- Pb1 Se1 Sn1 Te1 [C2]: GGA-PBEsol mean atomic volume 30.2 Å3/atom
- Ag2 As1 Cu1 Te4 [I4̄], under biaxial strain of -1% in the (110) plane: PET-OMAD-S (machine-learned potential) mean atomic volume 28.7 Å3/atom
- Fe1 Ni1 Pt2 [P4/mmm], under uniaxial strain of -2.25% in the [001] direction: EAM (force field) mean atomic volume 12.7 Å3/atom
- KCl3 [R-3m]: MACE-MPA-0+D3(BJ) (machine-learned potential) mean atomic volume 40.9 Å3/atom
- Ba1 Bi1 Ca1 O6 P1 [R3]: r²SCAN mean atomic volume 13.0 Å3/atom
- zinc blende ZnSe, under uniaxial strain of +3% in the [111] direction: Stillinger-Weber (force field) mean atomic volume 23.0 Å3/atom; vs observed: unstrained ZnSe (F-43m): volume = 22.76 Å³/atom (diffraction)
- Ba3SrTe2Br4 [Pm]: rVV10 mean atomic volume 40.4 Å3/atom
- Bi1 Ru1 Ta1 [F4̄3m]: PET-OMat-S (machine-learned potential) mean atomic volume 21.0 Å3/atom
- Cr1 Rb1 S2 [R3m], under biaxial strain of -2% in the (101̄0) plane: LDA mean atomic volume 19.5 Å3/atom
- Al2 O5 Zr1 [Cmcm], under biaxial strain of -1% in the (001) plane: rigid-ion Morse (force field) mean atomic volume 11.1 Å3/atom
- Au1 In1 Zr1 [F4̄3m]: r²SCAN mean atomic volume 22.5 Å3/atom
- Ni3 W1 [Pm3̄n]: EAM (force field) mean atomic volume 12.4 Å3/atom
- Co4 Ga1 Y1 [F4̄3m], under uniaxial strain of -2% in the [001] direction: r²SCAN mean atomic volume 14.0 Å3/atom
- tetragonal scheelite LuNbO₄: GGA-PBEsol mean atomic volume 11.7 Å3/atom
- wurtzite GaP, under uniaxial strain of +1.6% in the [112̄0] direction: LDA mean atomic volume 20.2 Å3/atom; vs observed: unstrained GaP (F-43m): volume = 20.24 Å³/atom (diffraction)
- 312 MAX phase Ti₃C₂Ge, under biaxial strain of +1.6% in the (0001) plane: r²SCAN mean atomic volume 12.6 Å3/atom
- InGa2Al3Sb6 [P3m1]: r²SCAN mean atomic volume 30.2 Å3/atom
- H6 Os1 Th1 [R3̄m], 4 GPa: HSE mean atomic volume 8.2 Å3/atom
- YZrCu2Ga2 [P-6m2]: r²SCAN mean atomic volume 17.9 Å3/atom
- 8H-ZnS [P6₃mc], under biaxial strain of -1.2% in the (101̄0) plane: Stillinger-Weber (force field) mean atomic volume 19.6 Å3/atom; vs observed: unstrained ZnS (8-layer polytype, P63mc): volume = 19.71 Å³/atom (diffraction)
- Ti2Se [P63/mmc], -1.2% biaxial strain in the (0001) plane: HSE mean atomic volume 16.9 Å3/atom; vs observed: unstrained Ti2Se (Pnnm): volume = 16.46 Å³/atom (diffraction)
- B1 InN, under uniaxial strain of -1.5% in the [110] direction: r2SCAN+SOC mean atomic volume 12.5 Å3/atom; vs observed: unstrained InN (P63mc): volume = 15.39 Å³/atom (diffraction)
- RuO2 [P42/mnm], +2% biaxial strain in the (110) plane: GFN1-xTB (tight binding) mean atomic volume 10.8 Å3/atom; vs observed: unstrained RuO2 (P42/mnm): volume = 10.46 Å³/atom (diffraction)
- Co1 Cu2 Sn2 [P3m1], 16 GPa: HSE mean atomic volume 14.6 Å3/atom